Pt5AgNi in R3m, No. 160 was studied in r2SCAN meta-GGA, where its magnetic moment per atom equals 0.20 μ_B/atom.
Within DFT-LDA, ordered TiI2.5Br0.5 in Amm2, No. 38 (+1% biaxial strain in the (001) plane) is found to have a cell volume per atom of 30.5 Å³ per atom.
Within DFT (PBEsol), PbAg2BeS4 in I-42m, No. 121 is found to have a c33 of 89.50 GPa, a c44 of 26.04 GPa, a Poisson's ratio (Hill) of 0.380, a polycrystalline longitudinal sound velocity of 4.022 km s⁻¹, an aggregate shear-wave velocity VS of 1.770 km s⁻¹ and a θD from elastic constants of 214.8 K.
Within HISS, HfCo2NiO6 in R3, No. 146 (+0.8% biaxial strain in the (0001) plane) is found to have a magnetic moment per atom of 0.20 μ_B/atom.
NbHf3O8 in P-4m2, No. 115 (-1.5% biaxial strain in the (001) plane) was studied in DFT-LDA, where its theoretical bandgap energy equals 0.00 eV.
Within HSE06 hybrid DFT, lithium hexafluorogermanate in P321, No. 150 (remark: doubtful) is found to have a direction-averaged hole mass mh (harmonic mean) of 5.272 mₑ.
Within DFT (PBEsol), Bi2HgO4 in C2/m, No. 12 is found to have a theoretical direct band gap of 2.169 eV.
In experiments on unstrained Ta2Se (P4/nmm), the band gap is 0 eV (a metal, no gap). Within vdW-DF, Ta2Se in P4/nmm, No. 129 (-1% biaxial strain in the (001) plane) is found to have a theoretical bandgap energy of 0.00 eV.